Computed values

We ran DFT (PBE) on a (100) film of Pt2GeSi (about 7 Å thick ({110} on the underlying tetragonal axes), with Sn for the outermost Ge) and found that its vacuum work function is 4.31 eV.
We ran r2SCAN meta-GGA on CoMnPd2 (Pmmm, #47) and found that its near-Fermi-level density of states (DOS, window half-width ≈ 0.2 eV) is 0.711 states/eV per atom, its mean magnitude of the group velocity on the Fermi surface is 3.722 10⁵ m/s, its spin polarization around the Fermi energy is -62.47 % and its maximum spin magnetic moment on a single atom is 4.023 Bohr magnetons.
We ran DFT (PBEsol) on a neutral N vacancy in Mg3NF3 (Pm-3m) (28-atom cell, from the pure elements) and found that its E_f is 5.99 eV.
When a neutral O vacancy (site 2 of 6) in NbZr3O8 (Pmm2) (24-atom cell) is calculated with DFT (PBE) (remark: doubtful), the near-Fermi-level density of states (DOS, window half-width ≈ 0.4 eV) is 0.333 states/eV per atom.
When a neutral Si vacancy (next to 1 Si and 3 Sn) in SnSi3 (P3m1) (36-atom cell) is calculated with r2SCAN meta-GGA, the avg. 1NN radial relaxation around the defect (+ outward, − inward) is -0.301 angstrom and the maximum atomic displacement in the host lattice is 0.402 angstrom.
When neutral V_Cs in CaCl3Cs (Cmmm, #65) (-1.5% biaxial strain in the (110) plane of the ordered structure, 30-atom supercell, referenced to the pure elements) is calculated with DFT (PBE), the E_f is 5.37 eV.
We ran r2SCAN+rVV10 on the (11-20) surface of CoNiSi4 (R-3m, #166) (t_film = 7.5 Å) and found that its vacuum work function is 5.12 eV.
We ran DFT-LDA on Pb_Bi (site 3 of 4) in a sheet of Bi4GeSe8Sn (x_Pb = 12.5%) (remark: doubtful) and found that its vacuum work function is 5.75 eV.
We ran r2SCAN meta-GGA on the (100) surface of Pt2SnSi (Pmn21) (3.6 Å film) (remark: doubtful) and found that its near-Fermi-level density of states (DOS, window half-width ≈ 0.2 eV) is 0.569 states/eV per atom.
When a neutral Si vacancy in β-Si3N4 (P63/m) (28-atom cell) is calculated with BLYP, the net spin magnetic moment per cell is 4 Bohr magnetons and the maximum spin magnetic moment on a single atom is 0.627 Bohr magnetons.
We ran DFT (PBEsol) on neutral V_Hf in a sheet of Hf2S6Zr (36-atom host supercell, chemical potentials taken from the elemental phases) (remark: doubtful: the cell's symmetry or starting geometry may have kept it from a lower structure) and found that its E_f is 9.50 eV.
When neutral O_i in tetragonal BLiO2 (simulation box of 32 atoms) is calculated with PBE0@PBE, the theoretical largest energy gap near the Fermi level is 8.867 eV and the theoretical HOMO-LUMO gap is 8.867 eV. Experimentally, undoped BLiO2 (P21/c) has an optical gap of 7.56 eV (vacuum-UV transmission cutoff).
When neutral V_Ge (next to 6 Fe and 3 Hf) in FeGeHf (P31m, #157) (27-atom host supercell, chemical potentials taken from the elemental phases) is calculated with r2SCAN meta-GGA (remark: doubtful: it includes the strain energy of another functional's geometry), the E_f is -0.22 eV.
We ran DFT (PBEsol) on Cu_Ag in AgInLi2 (F-43m, #216) (1-in-8 replacement) and found that its near-Fermi-level density of states (DOS, window half-width ≈ 0.4 eV) is 0.331 states/eV per atom.
We ran mBJ on Cd_B in cristobalite-like BO4P (1-in-5 replacement) and found that its theoretical largest energy gap near the Fermi level is 8.154 eV and its theoretical HOMO-LUMO gap is 0.000 eV.
We ran PBE+D3(BJ) on neutral V_Mo (next to 3 S and 3 Se) in Mo2S2SeTe (P3m1, #156) (24-atom host supercell, chemical potentials taken from the elemental phases) and found that its E_f is 5.70 eV.
We ran SevenNet-0 (machine-learned potential) on Hf substituting for Ta (site 1 of 2) in LaLuTa2O8 (C2) (1 in 4) and found that its ΔE_sub is 0.37 eV.
When Ge5SiSn2 (R3m, #160) is calculated with DFT (PBEsol) (remark: doubtful), the near-Fermi-level density of states (DOS, window half-width ≈ 0.4 eV) is 0.136 states/eV per atom.
When the (100) surface of TiNbO4 (Cmmm) (6.6 Å film) is calculated with DFT (PBEsol), the surface energy σ is 0.64 J/m2.
When a two-dimensional (2D) nanosheet of GeSb2Se2Te2 (R3m, #160) (1-layer-thick film) is calculated with DFT-LDA (remark: doubtful: the gap is so narrow that the bands may be crossed or inverted), the theoretical minimum direct energy gap is 0.260 eV.
We ran DFT (PBEsol) on Cd2HfO6Sn (Cm, #8) and found that its mean atomic volume is 13.5 Å3/atom.
When the (001) surface of F2H2K2Mg (I4/mmm, #139) (t_film = 19.9 Å) is calculated with HSE06@PBE, the theoretical minimum direct energy gap is 4.663 eV.
When the (001) surface of Te (Pm-3m, #221) (t_film = 16.0 Å) is calculated with DFT (PBE), the mean NN distance is 3.133 angstrom, the slab thickness between the outermost nuclei is 12.59 angstrom and the shortest interatomic distance is 3.124 angstrom.
We ran DFT (PBE) on the (10-10) surface of 4H-SZn (P6_3mc, #186) (t_film = 10.0 Å) and found that its mean NN distance is 2.282 angstrom, its slab thickness between the outermost nuclei is 9.338 angstrom and its shortest interatomic distance is 2.189 angstrom.
When LaO6Sc2Y (I-42m, #121) is calculated with MACE-MPA-0+D3(BJ) (machine-learned potential), the mean atomic volume is 12.8 Å3/atom.
We ran DFT (PBEsol) on B_Si (site 2 of 5) in Ge6Si5Sn (P3m1, #156) (1-in-20 replacement) (remark: doubtful) and found that its net spin magnetic moment per cell is 0.000 Bohr magnetons and its maximum spin magnetic moment on a single atom is 0.000 Bohr magnetons.
When Zr_Nb in Al2NbRu (I-4m2, #119) (x_Zr = 20%) is calculated with r2SCAN meta-GGA, the near-Fermi-level density of states (DOS, window half-width ≈ 0.4 eV) is 0.435 states/eV per atom.
We ran RPBE on the (11-20) surface of ZnSnN2 (P3m1) (3.4 Å film) (remark: doubtful: it includes the strain energy of another functional's geometry) and found that its surface energy σ is 0.99 J/m2.
When a two-dimensional (2D) nanosheet of BP (P-6m2, #187) (layer count 3) is calculated with rev-vdW-DF2, the E_vac − E_CBM is 4.47 eV.
We ran rigid-ion Morse (force field) on the (10-11) surface of akimotoite (MgO3Si) (t_film = 7.9 Å) and found that its surface energy σ is 1.70 J/m2.
When neutral V_Ta (site 2 of 3) in C2SiTa (P3m1, #156) (simulation box of 36 atoms) is calculated with DFT-LDA, the avg. 1NN radial relaxation around the defect (+ outward, − inward) is 0.020 angstrom and the maximum atomic displacement in the host lattice is 0.089 angstrom.
We ran DFT (PBE) on a neutral native vanadium interstitial in NiSiV (F-43m, #216) (24-atom host supercell, chemical potentials taken from the elemental phases) and found that its E_f is 0.39 eV.